Within HSE06+BSE, BaB₂GeO₆ (R-3, No. 148) is found to have a binding energy of the lowest direct exciton of 1.039 eV and a refractive index at 589 nm with excitons of 1.855.

CaNiAgSi₂ (I-4m2, No. 119) was studied in PET-OMat-S (machine-learned potential) (remark: without LO-TO splitting), where its highest zone-center phonon frequency equals 394 cm⁻¹.

Within DFT-r2SCAN, ZrAuAg (I4mm, No. 107) is found to have a theoretical band gap of 0.00 eV.

Cd₆Te₅Se (Cm, No. 8) ((010) in-plane biaxial strain of +0.75%) was studied in DFT-PBEsol, where its energy relative to the unstrained cell equals 0.739 meV/atom and its mean in-plane stress, positive in tension equals 0.478 GPa.

Sc₂SiSe (P4/mmm, No. 123) was studied in DFT-r2SCAN, where its resistivity from phonons at 300 K (in the basal plane) equals 20.43 μΩ cm, its resistivity from phonons at 300 K (along c) equals 17.09 μΩ cm, its electron-phonon coupling constant λ equals 0.146 and its electrons' mean free path at 300 K equals 18.31 nm.

AgSe₂O₅ (C2/c, No. 15) was studied in HISS, where its theoretical band gap equals 0.00 eV.

Within PET-MAD-S 1.6 (machine-learned potential), BeCdSSe (R3m) is found to have a volume of 21.0 Å³ per atom.

Within TASK, wurtzite SiGe (P63mc) (at 6 GPa) is found to have a theoretical band gap of 0.90 eV. Experimentally, Si0.5Ge0.5 (alloy, amorphous) has an optical gap of 1.43 eV (film, hydrogenated a-Si,Ge:H, about 50 at.% Ge, magnetron sputtered, Tauc plot).

Within DFT-r2SCAN, Al6PAs4Sb (Pmm2) is found to have a bulk modulus of 74 GPa.

Sc3InN4 (Pm-3m) (at 7.5 GPa) was studied in MGGAC, where its theoretical band gap equals 1.03 eV.

Within DFT-HSE06, ordered Ge₀.₈Sn₀.₂ (R3m, No. 160) is found to have a density of states within about 0.2 eV of the Fermi level of 0.021 states/eV per atom.

Within DFT-r2SCAN, BaPd2Sn2 (C2/m) is found to have a volume of 25.3 Å³ per atom.

Si₃P₄ (P6₃/m, No. 176) was studied in r2SCAN+SOC, where its volume equals 21.5 Å³ per atom.

Within HSE06+BSE, thortveitite (Sc2Si2O7) (C2/m) is found to have a binding energy of the lowest direct exciton of 1.147 eV, an energy of the lowest bright exciton of 5.855 eV and a refractive index at 589 nm with excitons of 1.869. Experiment gives it a refractive index of 1.809 (thortveitite, single crystal, at 589 nm, greatest principal value).

CaMg2N2O8 (P-3) was studied in optPBE-vdW (remark: doubtful), where its hole mass (harmonic mean over directions) equals 3.647 m_e.

gallium telluride (GaTe) (R-3m, No. 166) (+1.5% [11-20] uniaxial strain, lateral dimensions fixed) was studied in TM, where its theoretical smallest direct gap equals 0.590 eV. Experiment gives GaTe (P63/mmc) a smallest direct gap of 1.45 eV (film, optical transmission).

Within optB88-vdW, Hf₂BSe (R3m, No. 160) is found to have a formation energy of -1.04 eV per atom.

Ta2CrIr (P4/mmm) (-2.4% biaxial strain in the (001) plane) was studied in r2SCAN-L, where its density of states within about 0.2 eV of the Fermi level equals 0.647 states/eV per atom, its mean Fermi velocity equals 3.524 10⁵ m/s, its energy relative to the unstrained cell equals 12.22 meV/atom and its mean in-plane stress, positive in tension equals -5.270 GPa.

antimony nitride (SbN) (C2/m, No. 12) was studied in DD-r2SCANH, where its theoretical band gap equals 2.00 eV.

Within DFT-PBEsol, Mg₄GeSe₃S₂ (Cm, No. 8) is found to have a formation energy of -1.11 eV per atom.

Within DFT-HSE06, YMn₂Sn₂ (I4/mmm, No. 139) (in the unit cell of YMn₂Ge₂) is found to have a density of states within about 0.2 eV of the Fermi level of 0.242 states/eV per atom, a spin polarisation near the Fermi level of -31.08 % and a largest spin moment on one atom of 4.026 μB.

Within rVV10, Nb3ReS8 (R3m) is found to have a volume of 19.3 Å³ per atom.

Ca₃SeC₃ (Cmmm, No. 65) was studied in TM, where its volume equals 20.9 Å³ per atom.

KMgCuS₂ (P2/c, No. 13) (P = 3 GPa) was studied in DFT-HSE06, where its theoretical smallest direct gap equals 3.298 eV.